First-principles data

GFN1-xTB (tight binding) predicts that wurtzite BP (uniaxial [0001] strain of +3%) has an average volume per atom of 12 Å³/atom. Measurements on unstrained BP (F-43m) find a volume of 11.77 Å³/atom (diffraction). rSCAN predicts that NaInSe2 (R-3m, no. 166) has an average volume per atom of 24 Å³/atom. Measurements on it find a volume of 23.79 Å³/atom (diffraction). DFT (PBE) gives D03 Cu3Al (20 GPa) an average volume per atom of 11 Å³/atom. r2SCAN meta-GGA gives layered LiCoO2 (R-3m, no. 166) (5 GPa) an average volume per atom of 8 Å³/atom. When LiCoO2 (R-3m) at ambient pressure is measured, the volume is 8.06 Å³/atom (diffraction). DFT (PBEsol) predicts that ordered Cd0.5Zn0.5Se (P-4m2, no. 115) has an average volume per atom of 25 Å³/atom. r2SCAN meta-GGA predicts that Rb2PtSi2 (P-3m1, no. 164) has an average volume per atom of 41 Å³/atom. DFT (PBEsol) gives B2 ScCu (Pm-3m) an average volume per atom of 17 Å³/atom. As measured, it has a volume of 17.26 Å³/atom (diffraction). PET-OMat-S (machine-learned potential) predicts that hcp Cd (P63/mmc) has an average volume per atom of 23 Å³/atom. When Cd (P63/mmc) is measured, the volume is 21.59 Å³/atom (diffraction). r2SCAN meta-GGA gives β-Sn (I41/amd) an average volume per atom of 28 Å³/atom. Experimentally, it has a volume of 27.05 Å³/atom (diffraction). DFT (PBE) gives B1 LiH an average volume per atom of 8 Å³/atom. As measured, it has a volume of 8.16 Å³/atom (diffraction). DFT (PBE) predicts that delafossite AgInO2 (R-3m, no. 166) (under biaxial strain of +1.5% in the (0001) plane) has an average volume per atom of 16 Å³/atom. Measurements on unstrained AgInO2 (R-3m) find a volume of 14.63 Å³/atom (diffraction). SCAN predicts that 3C-SiC (F-43m) (at 5 GPa) has an average volume per atom of 10 Å³/atom. In the lab, SiC (F-43m) at ambient pressure shows a volume of 10.35 Å³/atom (diffraction). DFT (PBE) gives BGaP2 (P-4m2, no. 115) an average volume per atom of 16 Å³/atom. r2SCAN+D3(BJ) gives zinc-blende AlP (F-43m) (-0.8% biaxial strain in the (110) plane) an average volume per atom of 20 Å³/atom. DFT (PBEsol) gives ordered MoAs0.5P0.5 (P-6m2, no. 187) an average volume per atom of 15 Å³/atom. DFT (PBEsol) predicts that CaSr2Bi2 (P-3m1, no. 164) has an average volume per atom of 37 Å³/atom. r2SCAN meta-GGA gives gamma-TiCu (1.5 GPa) an average volume per atom of 14 Å³/atom. Experimentally, TiCu (P4/nmm) at ambient pressure has a volume of 14.22 Å³/atom (diffraction). r2SCAN meta-GGA predicts that rock-salt TaC (Fm-3m) (at 4 GPa) has an average volume per atom of 11 Å³/atom. In the lab, TaC (Fm-3m) at ambient pressure shows a volume of 11.04 Å³/atom (diffraction). rev-vdW-DF2 predicts that graphite (C) (P63/mmc, no. 194) (under biaxial strain of -0.5% in the (0001) plane) has an average volume per atom of 9 Å³/atom. Experimentally, unstrained C (P63/mmc) has a volume of 8.82 Å³/atom (diffraction). DFT (PBE) gives D022 NbAl3 (I4/mmm, no. 139) (uniaxial [110] strain of -1%) an average volume per atom of 16 Å³/atom. PET-OMat-S (machine-learned potential) predicts that CdCN2 (R-3m) has an average volume per atom of 14 Å³/atom. Experiment gives CdCN2 (R-3m) a volume of 13.10 Å³/atom (diffraction). DFT (PBEsol) gives RbO2 (I4/mmm, no. 139) an average volume per atom of 19 Å³/atom. When it is measured, the volume is 21.23 Å³/atom (diffraction). DFT (PBE) predicts that zinc-blende ZnS (F-43m, no. 216) (under biaxial strain of +1.5% in the (001) plane) has an average volume per atom of 20 Å³/atom. Experiment gives unstrained ZnS (F-43m) a volume of 19.09 Å³/atom (diffraction). revTPSS predicts that rock-salt BaS has an average volume per atom of 33 Å³/atom. In experiments on it, the volume is 32.58 Å³/atom (diffraction).